Calculated properties

PBEsol predicts that Cu2ZnHfSe4 (space group I-42m) has a volume per atom of 22.5 Å^3/atom.
PBEsol predicts that AlB2-type lutetium diboride (space group P6/mmm) (-0.5% biaxial strain in the (0001) plane) has a DOS within ~0.2 eV of E_F of 0.292 states/eV per atom, an average band velocity magnitude at E_F of 6.882 10⁵ m/s, a strain energy per atom of 0.901 meV atom⁻¹ and an average in-plane stress (tensile positive) of -2.355 GPa.
MACE-MPA-0 (machine-learned potential) gives rhombohedral ordered Hf0.2Zr0.4Ti0.4N (space group R3m) (-0.75% biaxial strain in the (0001) plane) a strain energy per atom of 1.760 meV atom⁻¹ and an average in-plane stress (tensile positive) of -3.410 GPa.
PBEsol predicts that InGaO3 (space group C2/m) (remark: doubtful) has a reciprocal of the direction-averaged inverse hole effective mass of 0.607 mₑ.
PBEsol gives orthorhombic lithium tantalate (LiTaO3) (space group Pnma) (remark: doubtful) a reciprocal of the direction-averaged inverse hole effective mass of 2.511 mₑ.
r2SCAN0 gives YScAlN3 (space group Imm2) a calculated energy band gap of 2.61 eV.
PBE+D3(BJ) gives monoclinic TaSSe (space group C2) a volume per atom of 20.4 Å^3/atom.
SevenNet-l3i5 (machine-learned potential) gives orthorhombic Sn2PbBaO6 (space group Amm2) (+1% biaxial strain in the (001) plane) a strain energy per atom of 2.407 meV atom⁻¹ and an average in-plane stress (tensile positive) of 2.617 GPa.
PBE predicts that Ni (space group Fm-3m) has an elastic stiffness coefficient c12 of 159.2 GPa, an elastic stiffness coefficient c44 of 132.6 GPa, a highest spin moment of any atom of 0.714 Bohr magnetons, a ν_H of 0.290, an aggregate compressional wave velocity V_P of 6.074 km/s and a S-wave velocity of the polycrystalline material of 3.301 km/s. Measurements on Ni (Fm-3m) find a C12 of 147 GPa (cubic, single crystal, 298 K), a C44 of 118.5 GPa (298 K), an ordered moment of 0.62 μB (for Ni, neutron scattering), a Poisson's ratio of 0.31 (polycrystal, 295 K), a longitudinal speed of sound of 5.79 km/s and a transverse speed of sound of 2.96 km/s (293 K, isotropic solid).
r²SCAN gives monoclinic V4Bi5KO18 (space group Cm) a highest spin moment of any atom of 0.000 Bohr magnetons.
LDA predicts that C15 Mo2Zr (-0.8% biaxial strain in the (001) plane) has a volume per atom of 17.4 Å^3/atom. When unstrained Mo2Zr (Fd-3m) is measured, the volume is 18.36 Å³/atom (diffraction).
PET-OMat-S (machine-learned potential) predicts that rhombohedral Pd4MnMgLi2 (space group R-3m) (remark: without LO-TO splitting) has a highest optical phonon frequency at Γ of 374 cm-1.